First-principles data

With DFT (PBEsol), we obtain for Se_Ta in double perovskite strontium aluminum tantalate in Fm-3m, #225 (1 in 4) a calculated max. energy gap near EF of 2.312 eV and a calculated E_gap (HOMO-LUMO) of 0.000 eV.

With r2SCAN meta-GGA, we obtain for monoclinic copper gallium germanide Cu3Ga8Ge4 in C2, #5 an average volume per atom of 16.9 Å^3/atom.

With DFT (PBEsol), we obtain for Ta substituting for Ca (11-fold site) in Ca2CuGe2 in C2/m (1 in 12) a substitution energy of 2.16 eV.

Calculations on cubic cobalt aluminum silicide Co2AlSi in Fm-3m, #225 with PBEsol+DMFT yield a long-time d-shell moment in the paramagnet (maximum over sites) of 0.302 μ_B, a highest instantaneous on-site magnetic moment of the d electrons of 1.320 μ_B and a QP mass enhancement of 1.596.

With HSE06 hybrid DFT, we obtain for Zr_Y (7-fold site) in rhombohedral Y4Ir2Pd intermetallic in R-3m, #166 (1 in 16) a density of states within about 0.4 eV of the Fermi energy of 0.433 states/eV per atom.

Calculations on Heusler NbCo2Al in Fm-3m, #225 with PBEsol+DMFT yield a long-time d-shell moment in the paramagnet (maximum over sites) of 0.548 μ_B and a highest instantaneous on-site magnetic moment of the d electrons of 1.708 μ_B.

With MACE-MPA-0 (machine-learned potential), we obtain for triclinic Pb2Bi2AsPO10 in P1, #1 a polycrystalline transverse sound velocity of 1.812 km s⁻¹ and an elastic Debye temperature θD of 234.4 K.

With DFT (PBEsol), we obtain for the (110) surface of monoclinic FeIr2Ni8 intermetallic in C2/m, #12 (6.8 Å film) a density of states within about 0.2 eV of the Fermi energy of 1.524 states/eV per atom, a spin polarisation near the Fermi level of -28.28 % and a highest spin moment of any atom of 2.941 μ_B.

With DFT (PBEsol), we obtain for V_In[0] in hexagonal Ti3Rh2In3 intermetallic in P-62m, #189 (24-atom cell, from the pure elements) a defect formation energy of 2.11 eV.

With PET-OMat-S (machine-learned potential), we obtain for SrSnS2 in P21/m (remark: without LO-TO splitting) a highest-frequency Γ mode without LO–TO splitting of 231 cm^-1.

With r2SCAN meta-GGA, we obtain for the (100) surface of Ta4Ga2C in Pbam (7.2 Å film) an average nearest-neighbor distance of 2.275 angstrom, a separation of the film's two opposite outermost atomic planes of 5.547 angstrom and a shortest interatomic distance d_min of 2.081 angstrom.

With evGW0@PBEsol, we obtain for 1T-PtS2 in P-3m1 a calculated max. energy gap near EF of 1.208 eV and a calculated E_gap (HOMO-LUMO) of 1.208 eV. Experiment gives it a band gap of 0.95 eV (layer-type structure).

Calculations on Li12Cu3Se2Br13 in Cm (far pair) with r2SCAN meta-GGA (remark: doubtful: the reference from which the result counts may be unsound) yield a defect pairing energy (negative when pairing is favourable) of 1.968 eV.

Calculations on the (100) surface of D022 NbAl3 in I4/mmm (3.8 Å film) with TM yield an electron work function of 4.21 eV.

With DFT-LDA, we obtain for N_C (site 5 of 6) in trigonal Ta2TiSi3C6 in P3m1, #156 (1 in 18) a density of states within about 0.4 eV of the Fermi energy of 0.324 states/eV per atom.

Calculations on Ge_N in orthorhombic PNF2 in Cmc21, #36 (1 in 8) with rVV10 yield a substitution energy of 3.17 eV.

Calculations on Al_Ga (next to 1 As and 3 Sb) in orthorhombic Ga2AsSb in Pmn21, #31 (1 in 16) with HSE06 hybrid DFT yield a calculated max. energy gap near EF of 0.723 eV and a calculated E_gap (HOMO-LUMO) of 0.723 eV. Experiment gives undoped GaAs0.5Sb0.5 (alloy, F-43m) a band gap of 0.81 eV.

Calculations on V_Cu[0] (6-fold site) in monoclinic Hf3Cu6Ga5 intermetallic in C2/m, #12 (28-atom cell, from the pure elements) with PET-MAD-S 1.6 (machine-learned potential) yield a defect formation energy of 0.94 eV.

With r2SCAN+rVV10, we obtain for Cs_i[0] in orthorhombic cesium titanium antimonide Cs2TiSb2 in Ibam, #72 (30-atom cell) a net spin magnetisation per cell of 1 μ_B and a highest spin moment of any atom of 0.605 μ_B.

With MS0, we obtain for rhombohedral Ba2Pt2Al intermetallic in R-3m, #166 a density of states within about 0.2 eV of the Fermi energy of 0.671 states/eV per atom.

With r2SCAN meta-GGA, we obtain for In_Ge in alpha-cristobalite germanium oxide (1 in 8) a calculated max. energy gap near EF of 2.452 eV and a calculated E_gap (HOMO-LUMO) of 1.081 eV. When undoped GeO2 (rutile, P42/mnm) is measured, the band gap is 4.68 eV (10 K, optical absorption).

With r2SCAN meta-GGA, we obtain for V_S[0] (site 1 of 5) in rhombohedral HgZn6S5Se2 in R3m, #160 (42-atom cell, from the pure elements) a defect formation energy of 4.09 eV.

Calculations on a neutral S vacancy (next to 6 Pb) in Pb4SnS4Se in C2/m (30-atom cell, from the pure elements) with HSE06 hybrid DFT (remark: doubtful: it includes the strain energy of another functional's geometry) yield a defect formation energy of 2.14 eV.

With r2SCAN meta-GGA, we obtain for Pd_i[0] in orthorhombic NaPdPS4 in Fmmm, #69 (28-atom cell, from the pure elements) a defect formation energy of 1.24 eV.